First-principles data

| crystal | space group | case | functional | remark | result | expt. |
|---|---|---|---|---|---|---|
| KNaC2 | Pnma | (010) surface, 5.4 Å film | r2SCAN | - | conduction band minimum below the vacuum level 0.58 eV | - |
| BiInMgSn | - | (110) surface slab, slab thickness of about 7 Å, indexed in the ordered cell, In atoms nearest the surface replaced with Pb | PBEsol | - | mean NN distance 3.134 Å; thickness excluding van der Waals radii 4.922 Å; nearest-neighbour distance from a substitution site to the rest of the slab 3.154 Å | - |
| NbNi2V5 | P-4m2, tetragonal | - | HSE06 | - | formation energy per atom -0.08 eV/atom | - |
| C7GeSi8 | Pmm2, orthorhombic | neutral missing Si atom (site 4 of 6), calculated in a cell of 32 atoms | HISS | - | average DOS within approximately ±0.4 eV of the Fermi level 0.086 states/eV per atom | - |
| Al3In2N5 | R3m, rhombohedral | neutral missing N atom (site 4 of 5), calculated in a cell of 40 atoms | r2SCAN | doubtful | total spin moment m_s of the cell 0.500 μ_B; largest on-site spin moment 0.018 μ_B | - |
| FeNi5Pd2 | Pbam, orthorhombic | Al-for-Fe substitution, sublattice concentration 1/4 | r2SCAN | - | average DOS within approximately ±0.4 eV of the Fermi level 0.887 states/eV per atom; spin polarization near E_F -66.82 %; total spin moment m_s of the cell 26.4 μ_B; largest on-site spin moment 3.244 μ_B | - |
| InAlSb2 | R3m | Pb substituting for In, under -1% of biaxial strain in the (0001) plane ({111} on the underlying cubic axes), 1 in 7 | PBEsol | - | calculated HOMO-LUMO energy gap ΔE_HL 0.000 eV | - |
| MgScGa | Pnma | (001) surface, 12.4 Å film | LDA | doubtful: it includes the strain energy of another functional's geometry | E_surf 1.44 J/m^2 | - |
| Fe12Sc | I4/mmm, tetragonal | Cr-for-Fe substitution (site 3 of 3), sublattice concentration 1/24 | r2SCAN | doubtful: it includes the strain energy of another functional's geometry | ΔE_sub 0.09 eV | - |
| Co6NiPd(11-20) | P3m1, trigonal | thickness t = 6.3 Å | r2SCAN+rVV10 | - | net magnetic moment μ 1.58 μB per atom | - |
| GaNi2S3(010) | Cc, monoclinic | thickness t = 16.2 Å | r2SCAN+rVV10 | - | calculated band-gap energy 0.00 eV | - |
| Mg8AuAl2 | Immm | - | r2SCAN | - | mean atomic volume 20.5 A^3/atom | - |
| Cl3Li6N | P-3m1, trigonal | - | r2SCAN+D3(BJ) | - | calculated band-gap energy 2.65 eV | - |
| Au4Ba3Mg4 | Immm, orthorhombic | neutral missing Au atom (next to 3 Ba and 6 Mg), calculated in a cell of 33 atoms | PBEsol | - | average DOS within approximately ±0.4 eV of the Fermi level 0.573 states/eV per atom | - |
| C4S2Sc8SeTe | Imm2, orthorhombic | - | PET-OMAD-S (machine-learned potential) | - | modulus of rigidity (Hill average) 81.85 GPa; Hill-averaged Young's modulus 198.3 GPa; maximum zone-centre vibrational frequency of the computational cell 543.5 1/cm; enthalpy of mixing ΔH_mix from the P-6m2 end members Sc4C2SSe and Sc4C2STe 11.29 meV/atom; VRH Poisson's ratio 0.211; v_L (polycrystal) 7.088 km/s | - |
| Au2Pd9Zr | P4/mmm, tetragonal | Cu-for-Au substitution, sublattice concentration 1/4 | BLYP | - | average DOS within approximately ±0.4 eV of the Fermi level 0.843 states/eV per atom | - |
| AlAsGa2Se3 | Cm, monoclinic | Hg-for-Al substitution, sublattice concentration 1/6 | LDA | doubtful: it includes the strain energy of another functional's geometry | ΔE_sub 1.72 eV | - |
| Nb3Ti3Zr(100) | P21/m, monoclinic | thickness t = 13.3 Å | MACE-MPA-0 (machine-learned potential) | - | E_surf 1.94 J/m^2 | - |
| Ga5Mn2 | P4/mbm, tetragonal | - | BEEF-vdW | - | net magnetic moment μ 0.64 μB per atom | saturation moment per atom = 0.3871 μB (magnetisation measurement) |
| AuCaZn3 | Cmcm, orthorhombic | - | PBEsol | without LO-TO splitting | highest phonon wavenumber at q = 0 (without LO–TO splitting) 213 1/cm | - |
| AgCrP2S6 | P2/c | Cd substituting for Ag, 1 in 4 | rVV10 | not the ground state | ΔE_sub -0.64 eV | - |
| CaGaRh2Si(100) | P4/nmm, tetragonal | thickness t = 4.1 Å | HISS | - | calculated band-gap energy 0.00 eV | - |
| Ge2Si3Sn | Pmm2, orthorhombic | - | LDA | - | calculated HOMO-LUMO energy gap ΔE_HL 0.018 eV | - |
| Al3CuNi | P3m1, trigonal | neutral missing Ni atom, calculated in a cell of 30 atoms | r2SCAN | - | average DOS within approximately ±0.4 eV of the Fermi level 0.205 states/eV per atom | - |
| MgMoO4 | C2/c, monoclinic | ultrathin sheet, 1L | rVV10 | - | formation energy per atom -2.40 eV/atom | - |
| C3La2MoW(010) | Cm, monoclinic | thickness t = 5.1 Å | HSE06 | doubtful: it includes the strain energy of another functional's geometry | E_surf 1.61 J/m^2 | - |
| CsB3H3 | Fm-3m | C substituting for B, 1 in 24 | HSE06 | - | calculated widest DOS gap near the Fermi level E_F 4.927 eV; calculated HOMO-LUMO energy gap ΔE_HL 0.000 eV | - |
| AsSe2 | C2/m | sheet, 2 layers | HSE06+D3 | - | calculated direct gap E_g,dir 1.921 eV | - |
| VIr2Zn | P4/mmm | (110) surface, 9.9 Å film | OFR2 | - | average DOS within approximately ±0.2 eV of the Fermi level 0.670 states/eV per atom | - |
| MgCd2HgTe4 | - | (11-20) film, about 9 Å thick, with Se for the outermost Te | PBEsol | - | calculated direct gap E_g,dir 1.107 eV | - |
| BFeSr | P4/nmm, tetragonal | - | PBEsol+DMFT | - | largest persistent d-electron local moment in the paramagnet 0.573 μ_B; highest instantaneous on-site magnetic moment of the d electrons 1.747 μ_B | - |
| OSrTeZn(11-20) | P63mc, hexagonal | thickness t = 10.4 Å | N12 | doubtful: it includes the strain energy of another functional's geometry | E_surf 0.37 J/m^2 | - |